Calculated properties

| Formula | Symmetry | Method | Polycrystalline shear modulus G [GPa] | Effective isotropic Young modulus Y [GPa] | Effective isotropic Poisson ratio | Elastic stiffness constant C11 [GPa] | Elastic stiffness constant C12 [GPa] | Elastic stiffness constant C13 [GPa] | measured |
|---|---|---|---|---|---|---|---|---|---|
| rock-salt strontia | Fm-3m | B3LYP | 57.6 | 142 | 0.232 | 164 | 50.3 | 50.3 | shear modulus = 58.7 GPa, Young's modulus = 143 GPa (cubic, 293 K, polycrystal average from single-crystal data), Poisson's ratio = 0.21 (cubic, 293 K, polycrystal average from single-crystal data), C11 = 168.2 GPa (single crystal, 240 K), C12 = 45 GPa (ultrasonic pulse-echo) |
| RbTi2(PO4)3 | R-3c | HSE06+D3 | 64.5 | 167 | 0.293 | 186 | 77.5 | 117 | - |